First-principles data

Cd7S3Se2Te2 in Imm2, +0.5% biaxial strain in the (010) plane; PBE; largest S–ligand distance in the first coordination shell 2.625 angstrom; strain along the (010) plane normal -0.448 %
ZrNbCN in R3m, +2% uniaxial strain along [11-20]; PET-MAD-S 1.6 (machine-learned potential); energy relative to the unstrained structure 4.821 meV per atom; σ (uniaxial, tension positive) 6.668 GPa
Hf2ZrS6 in P-3m1, +1.5% uniaxial strain along [1-100], other dimensions held; LDA; calculated minimum vertical band gap 1.240 eV
V2Ni in Fm-3m, at 6 GPa; PET-OMat-S (machine-learned potential) (remark: without LO-TO splitting); top zone-centre optical mode 245 cm-1
Cr2Mn2C in P4/mmm; PET-OMat-S (machine-learned potential); incompressibility 186 GPa
AuSbSn2O6 in Pmm2; WC (remark: doubtful: it includes the strain energy of another functional's geometry); formation energy per atom -1.0 eV per atom
cubic vanadium nitride; rev-vdW-DF2; electronic DOS in a window of about ±0.2 eV centered on the Fermi energy 0.854 states/eV per atom; Fermi velocity averaged over the Fermi surface 4.328 10⁵ m/s
Ca3TaO4 in Pm-3m; PET-OMat-S (machine-learned potential); incompressibility 121 GPa
CdSn2GeO4 in Cm, at 1.5 GPa; rev-vdW-DF2; largest Cd–ligand distance in the first coordination shell 2.495 angstrom; volumetric change -3.018 %
Ti2CdPb in Imma; PBE; ρ_calc 8.687 g/cm3; average nearest-neighbor distance 2.963 angstrom; a 8.501 angstrom; lattice parameter b 8.623 angstrom; c lattice constant 8.666 angstrom
PbSnO3 in P4mm, on the lattice of PbTiO3; HSE03; calculated band-gap energy 2.4 eV [experimental value: unstrained PbSnO3 (Fd-3m): band gap 2.8 eV (powder, UV-vis diffuse reflectance)]
praseodymium oxychloride in P4/nmm, -3% biaxial strain in the (001) plane; LDA; electronic DOS in a window of about ±0.2 eV centered on the Fermi energy 3.207 states/eV per atom; spin polarisation of the electronic states near the Fermi level 100 %; largest local magnetic moment (spin contribution) 1.891 μ_B; energy relative to the unstrained structure 14.04 meV per atom; avg. in-plane stress (+ = tension) -4.845 GPa
V3Mn3Si2 in Pm; revPBE; electronic DOS in a window of about ±0.2 eV centered on the Fermi energy 0.836 states/eV per atom
Zn7S6Se in Imm2; LDA; electron band mass 0.15 mₑ
In2GaN3 in P3m1; PET-OMat-S (machine-learned potential); formation energy per atom -0.1 eV per atom
ZnCd3S3Se in P1, P1 order with 46% unlike pairs; LDA (remark: doubtful: it includes the strain energy of another functional's geometry); formation energy per atom -0.7 eV per atom